DFT results

Within r2SCAN, ScFe6Co6 (R-3m, #166) is found to have a magnetic moment of 2.07 μB per atom. PdInGa (P4/nmm) was studied in r2SCAN, where its ΔH_f equals -0.44 eV atom⁻¹. BPO3F2 (Cc, #9) was studied in PBE, where its magnetic moment equals 0.00 μB per atom. Within r²SCAN+rVV10, Cs6GaSb3 (P21/m, #11) is found to have a B_0 of 15 GPa. Within r2SCAN, Ba5Fe11BO23 (P3, #143) is found to have a calculated smallest direct gap of 1.91 eV. Within r2SCAN, Y3Cu2Zn2P5 (R-3m, #166) is found to have a volume per atom of 18.6 Å³/atom. Ba4Cd3O4S3 (P63mc, #186) (pH: 7) was studied in a Pourbaix diagram (r²SCAN, with tabulated energies of ions and oxides), where its aqueous decomposition free energy ΔG_pbx at 1.23 V and pH 7 equals 2.23 eV atom⁻¹, its atomic fraction lost to dissolution or gas evolution at pH 7 and 1.23 V (excluding O and H) equals 100 % and its volume of oxygen-bearing solid decomposition products relative to the original volume at 1.23 V and pH 7 equals 0.0. In the lab, Sr2GaNbO6 (I4/m) shows a band gap of 3.8 eV (powder, diffuse reflectance). Within GW (G0W0 from r²SCAN), Sr2GaNbO6 (I4/m, #87) is found to have a calculated electronic band gap of 5.46 eV. Within HSE06, CaIn2Te4 (I422, #97) is found to have a calculated smallest direct gap of 1.65 eV. ScRh3B (Pm, #6) was studied in r2SCAN (remark: the magnetic order is undecided), where its magnetic moment equals 0.03 μB per atom. RbBiSe2 (R-3m, #166) was studied in r2SCAN, where its ε_elec from r2SCAN equals 8.05. Within r2SCAN, ordered CsHg0.5Zn0.5F3 (R-3m, #166) is found to have a calculated smallest direct gap of 2.94 eV. AgSnF6 (P-1, #2) was studied in r2SCAN, where its magnetic moment equals 0.00 μB per atom. Within r²SCAN+rVV10, Tl3InAs2 (P-1) is found to have a B_0 of 33 GPa. KLuTe2 (P63/mmc, #194) was studied in r²SCAN+rVV10, where its volume per atom equals 33.8 Å³/atom. Cs2MnSe2 (Ibam, #72) was studied in HSE06, where its calculated smallest direct gap equals 3.43 eV.